With DFT (PBEsol), we obtain for MnAg2Sn (Fm-3m) a formation energy of 0.17 eV per atom.

Calculations on AlPd3Hf2Cl2 (I-4m2) with PBE+D3(BJ) yield a formation energy of -0.86 eV per atom.

With DFT (PBE), we obtain for SnSi3C2Ge2 (Amm2) (remark: doubtful: it includes the strain energy of another functional's geometry) a formation energy of 0.40 eV per atom.

Calculations on VCaSi (P4/nmm) with DFT (PBEsol) yield a formation energy of -0.37 eV per atom.

With DFT-LDA, we obtain for Ge3C (P3m1) a formation energy of 0.59 eV per atom.

Calculations on ordered MgPbSe0.5Te1.5 (Fmm2) with PET-OMAD-S (machine-learned potential) yield a formation energy of -0.50 eV per atom.

Calculations on NbTiSr2O6 (P4/mmm) with TPSS yield a formation energy of -3.08 eV per atom.

With SevenNet-l3i5 (machine-learned potential), we obtain for ordered Zr0.5Hf0.5O2 (P4/mmm) a formation energy of -3.37 eV per atom.

Calculations on Hf2TiN3 (P2/m) with PET-OMAD-S (machine-learned potential) yield a formation energy of -1.93 eV per atom.

With DFT (PBE), we obtain for ordered Al0.5Ga0.5N (R-3m) (remark: doubtful: it includes the strain energy of another functional's geometry) a formation energy of -0.59 eV per atom.

Calculations on BiPbSbTe4 (I-4m2) with DFT-LDA yield a formation energy of -0.07 eV per atom.

Calculations on TaScB4 (Pmmm) with PW91 (remark: doubtful: it includes the strain energy of another functional's geometry) yield a formation energy of -0.89 eV per atom.

With PET-OMat-S (machine-learned potential), we obtain for PbCdAg2 (Fm-3m) a formation energy of 0.07 eV per atom.

With SevenNet-l3i5+D3(BJ) (machine-learned potential), we obtain for tin(IV) sulfide (SnS2) (I-42d) a formation energy of -0.42 eV per atom. Experiment gives SnS2 (P-3m1) a formation enthalpy of -150 kJ/mol (298 K, thermochemical tables).

With DFT (PBE), we obtain for Pb3Sn2Si3 (Pm) (remark: doubtful: it relaxed to a cell whose proportions differ from the given one's by over 8%) a formation energy of 0.30 eV per atom.

Calculations on TaZnNa2O4 (P-6m2) with DFT (r2SCAN) yield a formation energy of -2.01 eV per atom.